Computed values

We ran MACE-MPA-0 (machine-learned potential) on Ni7Pd2 (space group P-31m) and found that its bulk modulus is 194 GPa.
We ran EAM (force field) on orthorhombic NiFe3 (space group Cmmm, no. 65) (remark: doubtful: it relaxed to a cell whose proportions differ from the given one's by over 8%) and found that its bulk modulus is 157 GPa.
We ran MACE-MPA-0 (machine-learned potential) on monoclinic Co2Na2TeO6 and found that its bulk modulus is 73 GPa.
We ran SevenNet-0+D3(BJ) (machine-learned potential) on triclinic Ga4TeSeS2 (space group P1, no. 1) and found that its bulk modulus is 25 GPa.
We ran PBEsol on tetragonal NiCo4RhPt2 (space group P4/mmm, no. 123) and found that its bulk modulus is 242 GPa.
When rhombohedral HfAl2MnO6 (space group R3, no. 146) is calculated with r2SCAN (remark: not the ground state), the bulk modulus is 191 GPa.
When monoclinic Ir10VNb (space group C2/m, no. 12) (cell parameters taken from ZrNbIr10) is calculated with r2SCAN, the bulk modulus is 286 GPa.
When tetragonal Al2S3 (space group I4_1md, no. 109) is calculated with PBEsol, the bulk modulus is 31 GPa.
We ran SevenNet-l3i5 (machine-learned potential) on CaLaMg (space group I4mm) and found that its bulk modulus is 27 GPa.
We ran r2SCAN on tetragonal Sn4PtNiFe2V4 (space group I-4, no. 82) (cell parameters taken from Nb4Fe2NiPtSn4) and found that its bulk modulus is 108 GPa.
When monoclinic Zr2Al2Se3S3 (space group Pm, no. 6) (cell parameters taken from Sc2Zr2Se3S3) is calculated with PBEsol, the bulk modulus is 26 GPa.
When hexagonal LaKO2 (space group P6_3/mmc, no. 194) is calculated with SevenNet-l3i5 (machine-learned potential), the bulk modulus is 67 GPa.
We ran Stillinger-Weber (force field) on Zn2SeTe (space group P3m1) and found that its bulk modulus is 76 GPa.
We ran PET-OMat-S (machine-learned potential) on hexagonal Fe3Se4 (space group P6_3/m, no. 176) and found that its bulk modulus is 37 GPa.
When LuHfZr2N4 (space group P2/m) is calculated with SevenNet-l3i5 (machine-learned potential), the bulk modulus is 242 GPa.
We ran r2SCAN on Ba2GaAgO4 (space group P4/mmm) and found that its bulk modulus is 97 GPa.
We ran MACE-MPA-0 (machine-learned potential) on rhombohedral Co2Rh3 (space group R-3m, no. 166) and found that its bulk modulus is 244 GPa.
When rhombohedral Al2SnNi4Y (space group R-3m, no. 166) is calculated with r2SCAN, the bulk modulus is 95 GPa.
When monoclinic Ga4Y3GdO12 (space group Pm, no. 6) is calculated with SevenNet-0 (machine-learned potential), the bulk modulus is 170 GPa.
We ran MACE-MPA-0 (machine-learned potential) on monoclinic InSn2Te4 (space group P2/m, no. 10) and found that its bulk modulus is 23 GPa.
When cubic SnSr3S (space group Pm-3m, no. 221) is calculated with PET-OMat-S (machine-learned potential), the bulk modulus is 28 GPa.
We ran rVV10 on Pd2Se3 (space group R-3m) and found that its bulk modulus is 72 GPa.
When monoclinic In2SeS (space group Cm, no. 8) is calculated with HSE06+D3 (remark: doubtful: it relaxed to a cell whose proportions differ from the given one's by over 8%), the bulk modulus is 22 GPa.
We ran PBEsol on trigonal ScYCs2Se4 (space group P-3m1, no. 164) (cell parameters taken from Cs2YScS4) and found that its bulk modulus is 66 GPa.
When Sr2PI (space group R-3m) (on the lattice of Sr2AsI) is calculated with PET-OMat-S (machine-learned potential), the bulk modulus is 23 GPa.
When Y3Cu3SeS5 (space group P31m) is calculated with PET-OMat-S (machine-learned potential), the bulk modulus is 73 GPa.
We ran PET-OMat-S (machine-learned potential) on orthorhombic GaNi8Ge2 (space group Immm, no. 71) and found that its bulk modulus is 169 GPa.
When B20 FeSi is calculated with PET-OMAD-S (machine-learned potential), the bulk modulus is 214 GPa. As measured, it has a bulk modulus of 173 GPa (B20, ultrasonic spectroscopy).
When IrCoZn2 (space group P4/mmm) is calculated with MACE-MPA-0 (machine-learned potential) (remark: doubtful: it relaxed to a cell whose proportions differ from the given one's by over 8%), the bulk modulus is 167 GPa.
We ran r2SCAN on AgAl5 (space group P4/mmm) and found that its bulk modulus is 97 GPa.
We ran PBEsol on CuAu-ordered GaInP2 (space group P-4m2, no. 115) and found that its bulk modulus is 75 GPa.
When trigonal TlSrO6Br (space group P312, no. 149) is calculated with LDA, the bulk modulus is 93 GPa.